formula, symmetry, case, lab value, functional, theoretical widest gap near the Fermi level [eV], theoretical gap between filled and empty levels [eV]
BiTl2ScSe4, P2/m, -, -, HSE, 0.810, 0.810
Ba2ZrSnO6, Fm-3m, "As substituting for O, 1 in 24", "undoped BaZr0.5Sn0.5O3 (alloy, Pm-3m): band gap = 4.2 eV (UV-vis diffuse reflectance at room temperature)", r²SCAN, 2.689, 0.000
Sr2BN2F, Pnma, "As incorporated on the N sublattice (As_N) (6-fold site), substitution level 1/16", -, HSE, 3.389, 3.389
AlGa5N6, Pmm2, "neutral interstitial O atom (O_i), calculated in a cell of 48 atoms", -, HSE, 3.271, 3.271